When Sc2Sr3O5Se [P4/mmm] is calculated with r2SCAN, the magnetization M is 0.00 μ_B/atom.
When Sn4In5Sc3 [Pmmm] is calculated with r2SCAN, the V/N is 23.3 A^3/atom.
When Ca2CrSbO6 [P21/m] is calculated with r²SCAN+U, the theoretical density is 5.05 g/cc and the E_hull (compound itself excluded from the hull) is 29 meV per atom.
We ran the learned potential PET-MAD, at its own relaxed structure and not DFT's on Pt3La6Sb [P63mc] and found that its V0 (MLIP-relaxed structure) is 30.12 A^3/atom, its ML-potential energy of formation for structures optimised with the same potential is -0.931 eV per atom and its machine-learned force field energy above the hull of competing phases at MLFF-optimised geometries is 186 meV per atom.
We ran r²SCAN+rVV10 on MnLiSb [P4/nmm] and found that its maximum local magnetic moment is 4.11 Bohr magnetons, its μ_0M_s is 0.00 T and its FM stabilisation energy against the most favourable competing order is -330 meV per magnetic atom.
We ran r2SCAN on OsTeBr [P-3m1] and found that its calculated Eg is 0.87 eV.
We ran r²SCAN+U on Ba3FeTa2O9 [P-3m1] and found that its transport spin polarization for the optimal current direction is 0.0 %, its largest altermagnetic band splitting is 0.00 eV and its avg. altermagnetic splitting ΔE_avg is 0.000 eV.
We ran r2SCAN on CoMn6VTi4 [R-3m] and found that its magnetization M is 0.88 μ_B/atom.
We ran r²SCAN+rVV10 on FeCuRbS2 [I-4m2] and found that its magnetization M is 0.00 μ_B/atom.
When tetragonal lithium indate is calculated with r2SCAN, the calculated Eg is 2.51 eV. When LiInO2 (I41/amd) is measured, the optical gap is 4.0 eV (from a Tauc plot, at an unstated temperature, by diffuse reflectance, on a powder).
When Mo3Cs2AsS2 [Amm2] is calculated with PBEsol, the V/N is 25.6 A^3/atom.
We ran r²SCAN0 on hafnium orthosilicate [I41/amd] and found that its calculated Eg is 8.48 eV. Experimentally, HfSiO4 (amorphous) has a band gap of 6.0 eV.
When InScTe2 [P-3m1] is calculated with r²SCAN+rVV10, the V/N is 30.7 A^3/atom.
When ZnPd5P [P4/mmm] is calculated with r2SCAN, the theoretical density is 10.13 g/cc, the E_hull (compound itself excluded from the hull) is -13 meV per atom, the cohesive energy is 4.13 eV per atom and the density of states at the Fermi level is 0.30 per eV per atom.
When K2CuF6 [I4/mmm] is calculated with r2SCAN, the E_f is -2.21 eV per atom.
We ran the learned potential PET-OMATPES, at its own relaxed structure and not DFT's on Fe2Cs7F11 [Cmmm] and found that its V0 (MLIP-relaxed structure) is 21.95 A^3/atom, its ML-potential energy of formation for structures optimised with the same potential is -2.734 eV per atom and its machine-learned force field energy above the hull of competing phases at MLFF-optimised geometries is 62 meV per atom.
We ran r2SCAN on RhPdKF6 [P4mm] and found that its theoretical density is 4.31 g/cc, its E_hull (compound itself excluded from the hull) is 99 meV per atom, its cohesive energy is 3.63 eV per atom and its density of states at the Fermi level is 0.14 per eV per atom.
We ran r²SCAN+U on NiCoO5P [C2/c] (remark: the magnetic order is undecided) and found that its FM stabilisation energy against the most favourable competing order is -4.5 meV per magnetic atom.
When WMnLiCl6 [C2] is calculated with r²SCAN+U (remark: the magnetic order is undecided), the maximum local magnetic moment is 4.47 Bohr magnetons, the μ_0M_s is 0.11 T and the FM stabilisation energy against the most favourable competing order is -3 meV per magnetic atom.
We ran PBE on CrB [Pnma] and found that its magnetization M is 0.00 μ_B/atom.
When Ta3GdO9 [P321] is calculated with PBE, the V/N is 13.8 A^3/atom.
We ran r2SCAN on Ca3AsBr3 [Pm-3m] and found that its shear modulus G is 26 GPa and its elastic modulus (E) is 63 GPa.
We ran r2SCAN on Zn4PdSr5 [P-1] and found that its magnetization M is 0.00 μ_B/atom.
When RhFeF6 [R-3] is calculated with r2SCAN, the maximum local magnetic moment is 3.97 Bohr magnetons, the μ_0M_s is 0.60 T and the FM stabilisation energy against the most favourable competing order is 2 meV per magnetic atom.
When Li2OsGa3 [P-3m1] is calculated with a learned potential, on a structure that the potential relaxed and DFT didn't, the mean atomic volume of the structure optimised with a machine-learned potential and not with DFT is 13.86 A^3/atom, the MLIP formation energy (MLIP-relaxed structure, no DFT relaxation) is -0.217 eV per atom and the MLIP energy above competing phases (MLIP-relaxed structure, no DFT relaxation) is 85 meV per atom.
When Al2Rb2Se3S [C2/c] is calculated with HSEsol, the calculated direct band gap is 3.46 eV and the theoretical density is 3.64 g/cc.
When TaTiBa2O6 [Fm-3m] is calculated with r2SCAN, the E_f is -3.33 eV per atom.
We ran r2SCAN on WOsLiO6 [Cmmm] and found that its theoretical density is 8.09 g/cc, its E_hull (compound itself excluded from the hull) is 36 meV per atom and its cohesive energy is 5.70 eV per atom.
When double perovskite IrCuSr2O6 (pH: 7) is calculated with a Pourbaix diagram (r²SCAN, with tabulated energies of ions and oxides), the energy above the Pourbaix hull at pH = 7 and E = 1.23 V is 0.23 eV per atom, the fraction of non-O, non-H atoms dissolved or released as gas at pH 7 and 1.23 V is 50 % and the Pilling–Bedworth ratio for the O-containing solids formed at pH 7 and 1.23 V is 0.4.
When CuKH2 [Fddd] is calculated with r2SCAN, the E_f is -0.20 eV per atom.
We ran PBE on NaLaAu2Si2 [P-3m1] (remark: metallic, and in good metals electrons carry most of the heat) and found that its average sound velocity vm is 1.97 km/s, its maximum speed of sound in any direction is 4.18 km/s, its minimum sound velocity over all directions is 1.29 km/s, its longitudinal acoustic impedance of the polycrystalline aggregate is 24.5 MRayl and its Cahill–Watson–Pohl κL,min at room temperature is 0.47 W m⁻¹ K⁻¹.
When NiSnB2O6 [R-3] is calculated with r²SCAN+U (remark: the magnetic order is undecided), the magnetization M is 0.20 μ_B/atom.